Calculated properties

Within r2SCAN, rhombohedral ZnTiO<sub>3</sub> in R-3c, rhombohedral (remark: has imaginary modes; without LO-TO splitting) is found to have a highest Γ-point phonon frequency of 768 cm⁻¹. Within r2SCAN+U, rhombohedral CuMg<sub>2</sub>Co<sub>3</sub>O<sub>8</sub> in R3m, rhombohedral (remark: without LO-TO splitting) is found to have a highest Γ-point phonon frequency of 718 cm⁻¹. Within r2SCAN+U, rhombohedral CaBi<sub>2</sub>FeO<sub>6</sub> in R3, rhombohedral (remark: without LO-TO splitting) is found to have a highest Γ-point phonon frequency of 559 cm⁻¹. rhombohedral CaTi(SO<sub>4</sub>)<sub>3</sub> in R3c, rhombohedral was studied in r2SCAN (remark: without LO-TO splitting), where its highest Γ-point phonon frequency equals 1354 cm⁻¹. Within r2SCAN+U, triclinic CaTi<sub>4</sub>O<sub>8</sub> in P-1, triclinic (remark: without LO-TO splitting) is found to have a highest Γ-point phonon frequency of 677 cm⁻¹. CsPd2F5 in Imma was studied in r2SCAN (remark: without LO-TO splitting), where its highest Γ-point phonon frequency equals 520 cm⁻¹. Within r2SCAN, orthorhombic KVO<sub>2</sub>(SO<sub>4</sub>) in P2<sub>1</sub>2<sub>1</sub>2<sub>1</sub>, orthorhombic (remark: without LO-TO splitting) is found to have a highest Γ-point phonon frequency of 1295 cm⁻¹. Within r2SCAN, FrSr2Ta3O10 in P4/mmm (remark: has imaginary modes; without LO-TO splitting) is found to have a highest Γ-point phonon frequency of 940 cm⁻¹. Within r2SCAN, BiScO3 in Pnma (remark: without LO-TO splitting) is found to have a highest Γ-point phonon frequency of 664 cm⁻¹. Within r2SCAN, ZrNiP2 in P4/nmm (remark: without LO-TO splitting) is found to have a highest Γ-point phonon frequency of 355 cm⁻¹. rhombohedral InSiTe in R-3m, rhombohedral was studied in r2SCAN+rVV10 (remark: without LO-TO splitting), where its highest Γ-point phonon frequency equals 420 cm⁻¹. orthorhombic K<sub>2</sub>SiAs<sub>2</sub> in Ibam, orthorhombic was studied in r2SCAN+rVV10 (remark: without LO-TO splitting), where its highest Γ-point phonon frequency equals 420 cm⁻¹. rhombohedral SbAsTeSe<sub>2</sub> in R3m, rhombohedral was studied in r2SCAN+rVV10 (remark: without LO-TO splitting), where its highest Γ-point phonon frequency equals 218 cm⁻¹. Na2TeO4 in Pbcn was studied in r2SCAN (remark: without LO-TO splitting), where its highest Γ-point phonon frequency equals 789 cm⁻¹. Within r2SCAN+U, triclinic Y<sub>2</sub>Co(SO<sub>4</sub>)<sub>2</sub>(TeO<sub>3</sub>)<sub>2</sub> in P-1, triclinic (remark: without LO-TO splitting) is found to have a highest Γ-point phonon frequency of 1140 cm⁻¹. wurtzite InAs in P6<sub>3</sub>mc, hexagonal was studied in r2SCAN+rVV10 (remark: without LO-TO splitting), where its highest Γ-point phonon frequency equals 215 cm⁻¹. Measurements on InAs (P63mc) find a highest zone-centre phonon of 217.2 cm⁻¹ (nanostructure, 78 K, Raman scattering).